Computed values

Formula  Symmetry  measured  Method  Calculated energy band gap [eV]
SrPdO2  P4/mmm  -  DFT-HSE06  0.41
S8O  P-1  -  DFT-HSE06  2.80
LiCaScF6  P-31c  -  DFT-HSE06  9.69
Ti2RbO3N  P-1, No. 2  -  r²SCAN+rVV10  2.81
CdMgB2O5  P1, No. 1  -  DFT-HSE06  4.55
NiCs2As2  Cmcm, No. 63  -  r²SCANh  1.39
Zn2CuCsSe3  Ama2, No. 40  -  r²SCAN+rVV10  0.72
VMnKO4  I-4, No. 82  -  r²SCAN+U  2.42
AlBa2H7  C2/c, No. 15  -  DFT-HSE06  4.00
rock-salt SnS  Fm-3m  SnS (orthorhombic (GeS-type, Pnma)): band gap = 1.16 eV (single crystal, 20 K, x-polarised optical absorption)  HSEsol  0.00
AlMgNaF6  Cm, No. 8  -  DFT-r2SCAN  8.19
HgAgLuF6  P-6, No. 174  -  DFT-HSE06  3.22
CuSBr  P21/c  -  r²SCAN+D4  0.51
InIr2PS3  Ima2  -  DFT-HSE06  1.39
CaCu2TeBr2  P-3m1  -  HSEsol  0.29
Li2MgC2O6  C2/m, No. 12  -  DFT-HSE06  6.70